Calculated properties

compound; space group; system; theory; remark; result; measured
BaSrTi2O6; Amm2; +1.2% biaxial strain in the (001) plane; DFT-PBEsol; without LO-TO splitting; highest optical phonon frequency at Γ 682 cm-1; -
hexagonal CaMnN2; P6_3/mmc, no. 194; collinear AFM, moments changing sign from one (10-10) plane to the next; DFT-PBE; -; net spin moment 0.00 μB/atom; -
cubic Ta; Im-3m, no. 229; -; MS2; -; atomic volume 17.6 Å3/atom; volume 18.06 Å³/atom (diffraction)
rhombohedral CdHfCl6; R-3m, no. 166; with the lattice vectors of CdPtCl6; rev-vdW-DF2; -; "mean nearest-neighbour distance 2.454 Å; Hf-site bond length averaged over the 6 nearest neighbours 2.422 Å"; -
tetragonal GeSi11; P-4m2, no. 115; +2.4% (001) biaxial strain; Tersoff (force field); -; atomic volume 20.7 Å3/atom; -
trigonal Ru3Ni5Ge2Si2; P3m1, no. 156; ε_biax = +1.6% in the (0001) plane, all other strains zero; DFT-PBEsol; -; "mean nearest-neighbour distance 2.420 Å; distance from ruthenium to the closest atom in its first coordination shell 2.410 Å; maximum distance from Ru to its first-shell neighbors 2.904 Å"; -
trigonal InAl2Sb3; P3m1, no. 156; under uniaxial strain of +1% in the [1-100] direction; LAK; -; theoretical bandgap energy 1.06 eV; -
tetragonal MnCr2O4; I4_1md, no. 109; ε_biax = +3% in the (100) plane, all other strains zero; DFT-PBEsol; -; net spin moment 0.00 μB/atom; unstrained MnCr2O4 (spinel, Fd-3m): saturation moment per atom 0.171 μB
ScTaO4; I-4m2; -; AM05; -; atomic volume 13.1 Å3/atom; -
double perovskite Cs2AgSbCl6; -; uniaxial strain ∥ [001]: -3%, transverse dimensions constant; DFT-PBEsol; -; theoretical bandgap energy 1.09 eV; -
WMoO6; P4mm; -; HSE06@PBE; -; theoretical smallest valence-to-conduction band gap at the same k-point 1.815 eV; -
Fe4PtNi3; C2/m; +1.5% biaxial strain in the (001) plane; SevenNet-0 (machine-learned potential); -; "strain energy per atom 2.895 meV atom⁻¹; mean in-plane normal stress in the tension-positive convention 2.603 GPa"; -
hexagonal Ni2HgSn; P6mm, no. 183; -; DFT-PBEsol; -; "near-Fermi-level density of states (DOS, window half-width ≈ 0.4 eV) 0.642 states/eV per atom; energy per atom referenced to the P-6m2 atomic arrangement 7.550 meV atom⁻¹"; -
hexagonal NbRu4MoC6; P-6m2, no. 187; under uniaxial strain of +3% in the [0001] direction; revTPSS; -; theoretical bandgap energy 0.00 eV; -
rhombohedral GeCrTe3; R-3, no. 148; ε_biax = +2% in the (0001) plane, all other strains zero; DFT (LDA); -; theoretical bandgap energy 0.00 eV; unstrained GeCrTe3 (R-3): band gap 0.6 eV (indirect, approximate)
Hf5NbN6; C2/m; -0.75% biaxial strain in the (001) plane; DFT-PBE; -; "near-Fermi-level density of states (DOS, window half-width ≈ 0.4 eV) 0.301 states/eV per atom; strain energy per atom 2.086 meV atom⁻¹; mean in-plane normal stress in the tension-positive convention -3.781 GPa"; -